Simulation summary

With evGW0@r2SCAN, we obtain for ordered W<sub>0.25</sub>Mo<sub>0.75</sub>Se<sub>2</sub> (P-6m2) a calculated band gap of 1.30 eV.
With r2SCAN+SOC, we obtain for A15 AlNb<sub>3</sub> (at 1.5 gigapascals) a DOS near E<sub>F</sub> (about ±0.2 eV) of 1.470 states/eV per atom.
With DFT-PBEsol, we obtain for AlGaAsSb (Pmc2<sub>1</sub>) (remark: without LO-TO splitting) a top zone-centre optical mode of 347 cm^-1.
With DFT-PBEsol, we obtain for AuLuO<sub>2</sub> (R-3m) an electron effective mass of 0.60 m₀.
Calculations on defect pyrochlore SnPbO<sub>3</sub> with rev-vdW-DF2 yield a DOS near E<sub>F</sub> (about ±0.4 eV) of 0.756 states/eV per atom.
With DFT (LDA), we obtain for Ti2N2O (C2/m) (on the lattice of Zr2N2O) a calculated band gap of 1.01 eV.
Experimentally, SnSe (Pnma) has a transverse speed of sound of 1250 m/s (ultrasonic pulse echo) and a Debye temperature of 189 K (polycrystal, calorimetric, T^3 term of the low-temperature heat capacity). Calculations on SnSe (P6<sub>3</sub>/mmc) with DFT (LDA) yield a v<sub>t</sub> (polycrystal) of 1.868 km/s and a θ<sub>D</sub> from the mean sound velocity of 208.6 K.
With SevenNet-0 (machine-learned potential), we obtain for Sn3SeTe2 (I4/mmm) (at 4 GPa) a V/N of 28.6 A^3/atom.